Simulation summary

## tetragonal Na2HfCl4Br2 (I4/m, no. 87)
PET-OMAD-S (machine-learned potential) results
formation energy from the elements: -1.76 eV/atom

## hexagonal BaSi2 (P6_3/mmc, no. 194)
r²SCAN results
formation energy from the elements: -0.43 eV/atom
expt.: BaSi2 (Pnma): formation enthalpy -140 kJ/mol (powder, Knudsen effusion vapour pressures)

## rhombohedral AuIn2Sn2Sb (R-3m, no. 166)
r2SCAN+SOC results
formation energy from the elements: 0.00 eV/atom

## cubic Fe2GaGe (Fm-3m, no. 225)
HSE06 results
formation energy from the elements: 0.54 eV/atom

## tetragonal CuAg2Pd (I4/mmm, no. 139)
PBEsol results
formation energy from the elements: 0.00 eV/atom

## tetragonal CdPbAs2 (P-4m2, no. 115)
r²SCAN results
formation energy from the elements: -0.06 eV/atom

## orthorhombic Ti2Ru3Al (Cmmm, no. 65)
PBEsol results
formation energy from the elements: -0.76 eV/atom

## monoclinic ScY2AlN4 (P2/m, no. 10)
HSE06 results
remark: doubtful: it includes the strain energy of another functional's geometry
formation energy from the elements: -1.62 eV/atom